{"formula": "NiZnInBi", "sg": "No. 156", "case": "biaxial ε∥ = +1.5%, (0001) plane", "xc": "DFT (LDA)", "V/N [A^3/atom]": 19.6}
{"formula": "Ta2NbSi6", "sg": "No. 21", "xc": "DFT-PBE", "V/N [A^3/atom]": 14.7}
{"formula": "Sc6InN7", "sg": "No. 166", "case": "[11-20] axis strained uniaxially by +2.25%", "xc": "PET-OMat-S (machine-learned potential)", "V/N [A^3/atom]": 11.9}
{"formula": "Zn2Cd4SeTe5", "sg": "No. 25", "xc": "DFT-PBEsol", "V/N [A^3/atom]": 31.0}
{"formula": "CO2", "sg": "P213", "experiment": "CO2 (Pa-3): volume 14.82 Å³/atom (150 K, diffraction)", "xc": "DFT-PBEsol", "V/N [A^3/atom]": 11.4}
{"formula": "InTaN2O", "sg": "No. 12", "case": "at 12 GPa", "xc": "PET-OMat-S (machine-learned potential)", "V/N [A^3/atom]": 11.8}
{"formula": "WMoSe2Te2", "sg": "P-6m2", "case": "-0.5% biaxial strain in the (0001) plane", "xc": "MACE-MPA-0+D3(BJ) (machine-learned potential)", "V/N [A^3/atom]": 22.2}
{"formula": "PbHgSSe", "sg": "No. 123", "xc": "MACE-MPA-0 (machine-learned potential)", "V/N [A^3/atom]": 26.1}